Simulation summary

When Mg₂SnS₃ in No. 164 is calculated with LDA, the E_f is -1.19 eV/atom.

When CaEuPdPtGe₆ in No. 38 is calculated with HSEsol, the density of states within about 0.4 eV of the Fermi energy is 0.281 states/eV per atom, the spin polarization near EF is 2.02 %, the largest single-site spin moment (m_max) is 6.942 Bohr magnetons and the enthalpy of mixing ΔH_mix from the Amm2 end members Eu₂PdPtGe₆ and Ca₂PdPtGe₆ is 0.218 meV atom⁻¹.

We ran mBEEF on 2H-silver (+1.5% [112̄0]/[0001] shear strain) and found that its density of states within about 0.2 eV of the Fermi energy is 0.271 states/eV per atom, its average Fermi velocity is 14.08 10⁵ m/s, its strain energy is 0.148 meV atom⁻¹ and its shear stress is 0.271 GPa.

When Li2O in Fm-3m (+1.5% uniaxial strain along [111]) is calculated with PET-OMat-S (machine-learned potential), the cell volume per atom is 8.3 Å^3/atom. Experimentally, unstrained Li2O (Fm-3m) has a volume of 8.18 Å³/atom (diffraction).

When Sr₂CaGaN₃ in No. 123 (+1.8% [110]/[001] shear strain) is calculated with r2SCAN, the strain energy is 0.607 meV atom⁻¹ and the shear stress is 0.588 GPa.

When CoPt₃ in No. 12 is calculated with MEAM (force field), the cell volume per atom is 14.3 Å^3/atom. Measurements on CoPt3 (Pm-3m) find a volume of 14.06 Å³/atom (diffraction).

When Nb₆MoPt in No. 200 is calculated with PBEsol (remark: without LO-TO splitting), the maximum zone-center phonon frequency (no LO-TO splitting) is 283 cm^-1.

We ran HSE06 on zirconium disilicide in No. 63 (+3% strain along the [100] axis, no transverse cell relaxation) and found that its theoretical energy gap is 0.00 eV. Experiment gives unstrained ZrSi2 (Cmcm) a band gap of 0 eV (metallic, no gap).